WMo2CrC4 (space group Pmm2), Pmm2 order with 44% unlike pairs by r²SCAN -> unit-cell parameter a 2.881 angstrom, length of lattice vector b 5.546 angstrom, unit-cell parameter c 4.969 angstrom, ρ 9.953 g/cc, mean nearest-neighbour (NN) spacing 2.136 angstrom
PdPbS (space group Pca21) by LAK -> density of states within about 0.4 eV of the Fermi energy 0.239 states/eV per atom
ZrNbCN (space group Pmma) by GGA-PBEsol -> density of states within about 0.2 eV of the Fermi energy 0.237 states/eV per atom
Ta3Cr2Mo4 (space group P-3m1), +2.25% uniaxial strain parallel to [1-100] by vdW-DF-cx -> density of states within about 0.2 eV of the Fermi energy 0.602 states/eV per atom
Sr2Pd2Ag (space group C2/c) by GGA-PBEsol -> unit-cell parameter a 9.998 angstrom, length of lattice vector b 5.771 angstrom, unit-cell parameter c 8.426 angstrom, ρ 6.999 g/cc, mean nearest-neighbour (NN) spacing 2.864 angstrom, conventional-cell β 104.5 degrees
Co2HfSi2 (space group I4/mmm), uniaxial [110] strain of +3%, laterally clamped by GGA-PBEsol -> density of states within about 0.2 eV of the Fermi energy 0.587 states/eV per atom, strain energy 12.56 meV per atom, axial stress under uniaxial loading (tensile positive) 9.625 GPa
PbSiO3 (space group Pm-3m) by HSE -> V/N 10.1 Å^3/atom; vs experiment: PbSiO3 (P2/c): volume 14.79 Å³/atom (diffraction)
CoIrAgAl3 (space group I4/mmm) by r²SCAN -> density of states within about 0.4 eV of the Fermi energy 0.331 states/eV per atom
CrIr2 (space group C2/m) by r²SCAN -> V/N 13.3 Å^3/atom
Au5Zn4Ge (space group P4/mmm) by HSE -> V/N 16.4 Å^3/atom
BaIrF6 (space group R-3m) by r2SCAN-L (remark: doubtful: it includes the strain energy of another functional's geometry) -> E_f -2.59 eV/atom
C28H24N2O4S4 (space group P-1) by HSE06+D3(BJ) -> conduction-band effective mass 2.10 m_0
r-BN (space group R3m) by GFN1-xTB (tight binding) -> directionally averaged hole effective mass (harmonic mean) 1.288 m_0
NaC9H7O7 (space group P-1), -1.5% uniaxial strain along [001] by GGA-PBEsol (remark: doubtful: two programs disagree under PBEsol) -> conduction-band effective mass 6.12 m_0
ZrCo5 (space group P6/mmm) by r²SCAN (remark: without LO-TO splitting) -> ω_max(Γ) 326 cm^-1
GeH8 (space group I-4m2), pressurized to 1 GPa by DFT-LDA -> conduction-band effective mass 0.69 m_0
BaZn2Bi2 (space group P-3m1) by BEEF-vdW -> density of states within about 0.2 eV of the Fermi energy 0.122 states/eV per atom
HfMoSn2S8 (space group C2/m), under biaxial strain of +1.6% in the (001) plane by GGA-PBEsol -> V/N 22.8 Å^3/atom
Ag2CrO2 (space group P-3m1), collinear up-up-down state by GGA-PBEsol -> net spin moment 0.16 μB/atom
Pb7S5Se2 (space group R-3m) by HSE (remark: doubtful: it includes the strain energy of another functional's geometry) -> E_f -0.57 eV/atom
MgMn2Hg2Te5 (space group Cm), FM state by GGA-PBEsol -> V/N 32.4 Å^3/atom
CuAgAl2Te4 (space group P1), +3% (001) biaxial strain, out-of-plane dimension fixed by GGA-PBEsol -> strain energy 17.27 meV per atom, average in-plane stress (tensile positive) 3.048 GPa
CaInZnSi2 (space group I-4m2) by HSE -> wavenumber of the lowest-lying optical phonon at the Brillouin zone centre (negative if imaginary) 74.50 cm^-1
SrCaPb2S4 (space group Imma) by r²SCAN -> V/N 26.2 Å^3/atom